Calculations on the hafnium zirconium vanadium nitride HfZrVN3 (space group I4mm) with MACE-MPA-0 (machine-learned potential) yield a bulk modulus of 250 GPa. Calculations on Y2InN3 (space group Immm) with PET-OMAD-S (machine-learned potential) yield a bulk modulus of 161 GPa. Calculations on CdAl2Se2Te2 (space group C2) with DFT (PBEsol) yield a bulk modulus of 34 GPa. Calculations on the cadmium selenide CdSe (space group Fm-3m) with DFT (LDA) yield a bulk modulus of 80 GPa. In the lab, it shows a bulk modulus of 74 GPa (6-coordinate, high-pressure phase). With PBE+D3(BJ), we obtain for Sb2Te3 (space group R-3m) a bulk modulus of 41 GPa. When Sb2Te3 (R-3m) is measured, the bulk modulus is 40 GPa (equation of state with B' = 4.0). Calculations on SnSi3C2Ge2 (space group P3m1) with PET-OMAD-S (machine-learned potential) yield a bulk modulus of 105 GPa. With DFT (PBE), we obtain for InGaBAs3 (space group P3m1) a bulk modulus of 65 GPa. Calculations on ordered MgS0.6Se0.4 (space group R3m) with PET-MAD-S 1.6 (machine-learned potential) yield a bulk modulus of 53 GPa. With DFT (PBE), we obtain for AlB2-type YB2 (space group P6/mmm) a bulk modulus of 166 GPa. With PET-OMat-S (machine-learned potential), we obtain for intermetallic Co2Ni2Mn (space group R-3m) a bulk modulus of 132 GPa. With DFT (PBEsol), we obtain for intermetallic V6PtPd (space group Pm-3) a bulk modulus of 228 GPa. Calculations on wurtzite InSb (space group P63mc) with PBE+D3(BJ) yield a bulk modulus of 41 GPa. As measured, InSb (phase not stated) has a bulk modulus of 46.9 GPa (298 K, cubic, from single-crystal elastic constants). With DFT (PBE), we obtain for rutile ZnF2 a bulk modulus of 92 GPa. Measurements on it find a bulk modulus of 105 GPa. With DFT (PBEsol), we obtain for Zr3Ge3N8 (space group R-3m) a bulk modulus of 206 GPa. With MACE-MPA-0 (machine-learned potential), we obtain for the niobium cobalt germanide NbCo6Ge6 (space group P6/mmm) a bulk modulus of 176 GPa. With PET-OMat-S (machine-learned potential), we obtain for PbSi5N8 (space group R-3m) (keeping the GeSi5N8 lattice) a bulk modulus of 354 GPa. With PW91, we obtain for intermetallic PbBi (space group P4/mmm) (keeping the NaBi lattice) a bulk modulus of 70 GPa. Calculations on CaSeO4 (space group Cmcm) with MACE-MPA-0 (machine-learned potential) yield a bulk modulus of 57 GPa. Calculations on In7P4As3 (space group R3m) with GFN1-xTB (tight binding) yield a bulk modulus of 61 GPa. With GFN1-xTB (tight binding), we obtain for Cu4ClI3 (space group Cm) a bulk modulus of 53 GPa. With DFT (LDA), we obtain for Te (space group Pm-3m) a bulk modulus of 62 GPa. Measurements on Te (P3121) find a bulk modulus of 23 GPa (298 K, isothermal). Calculations on the thallium lead iodide TlPbI3 (space group Pm-3m) with DFT (PBE) yield a bulk modulus of 15 GPa. Calculations on the scandium aluminum gallium nitride Sc2Al3GaN6 (space group P4mm) with SevenNet-0 (machine-learned potential) yield a bulk modulus of 229 GPa. Calculations on B2NP (space group P-6m2) with rVV10 yield a bulk modulus of 88 GPa. Calculations on ordered Ta0.2Nb0.8N (space group R-3m) with SevenNet-0 (machine-learned potential) yield a bulk modulus of 230 GPa. With PET-OMat-S (machine-learned potential), we obtain for the potassium nickel oxide KNiO2 (space group I-42d) a bulk modulus of 54 GPa. With PET-OMat-S (machine-learned potential), we obtain for ordered Ti0.5Hf0.5N (space group P-6m2) a bulk modulus of 209 GPa. Calculations on the indium scandium nitride InSc5N6 (space group P-3m1) with MACE-MPA-0 (machine-learned potential) yield a bulk modulus of 184 GPa. With DFT (PBE), we obtain for ordered Ge0.75Si0.25 (space group P-4m2) a bulk modulus of 68 GPa. Calculations on cubic SrZrO3 with PET-MAD-S 1.6+D3(BJ) (machine-learned potential) yield a bulk modulus of 162 GPa. Experimentally, SrZrO3 (Pnma) has a bulk modulus of 157 GPa (powder, quoted from McKnight et al. and Knight and Bull). With MACE-MPA-0 (machine-learned potential), we obtain for ordered In0.375Ga0.625N (space group Pm) a bulk modulus of 127 GPa. Calculations on In3PAs2 (space group Imm2) with MACE-MPA-0 (machine-learned potential) yield a bulk modulus of 59 GPa.